First-principles data

barium lanthanum niobium oxide Ba<sub>2</sub>LaNbO<sub>6</sub> (C2/m), uniaxial strain ∥ [001]: -1.5% / PET-OMAD-S (machine-learned potential) / mean atomic volume 16.0 Å³/atom [expt.: unstrained Ba2LaNbO6 (C2/m): volume 16.10 Å³/atom (diffraction)]
GeBiSbSe<sub>4</sub> (I-4m2) / DFT-LDA / mean atomic volume 25.7 Å³/atom
Co-Pd compound Co<sub>5</sub>Pd<sub>3</sub> (P-6m2) / MACE-MPA-0 (machine-learned potential) / mean atomic volume 12.8 Å³/atom
tetragonal Nb<sub>5</sub>Ge<sub>3</sub>, (001) in-plane biaxial strain of +2% / r²SCAN / mean atomic volume 17.2 Å³/atom
ZnAl (Cm), -1% biaxial strain in the (001) plane / GGA-PBE / mean atomic volume 15.8 Å³/atom
Ge<sub>3</sub>SiO<sub>8</sub> (P2/m), (100) in-plane biaxial strain of +2% / GGA-PBE / mean atomic volume 9.5 Å³/atom
Zr<sub>3</sub>Si<sub>3</sub>N<sub>8</sub> (Pm) / GGA-PBE / mean atomic volume 13.8 Å³/atom
Pt<sub>6</sub>GeIn (P4/mmm), under an applied pressure of 1.5 GPa / PET-OMat-S (machine-learned potential) / mean atomic volume 15.9 Å³/atom
yttrium scandium indium nitride Y<sub>2</sub>ScIn<sub>3</sub>N<sub>6</sub> (C2) / r²SCAN / mean atomic volume 13.2 Å³/atom
SnGeSi (P3m1), uniaxial strain ∥ [0001]: +2.4% / PET-MAD-S 1.6 (machine-learned potential) / mean atomic volume 26.2 Å³/atom
InAlSeTe (P3m1) / DFT-LDA / mean atomic volume 28.5 Å³/atom
carbon (Fd-3m), under an applied pressure of 3 GPa / PET-MAD-S 1.6 (machine-learned potential) / mean atomic volume 5.6 Å³/atom [expt.: C (Fd-3m) at ambient pressure: volume 5.67 Å³/atom (diffraction)]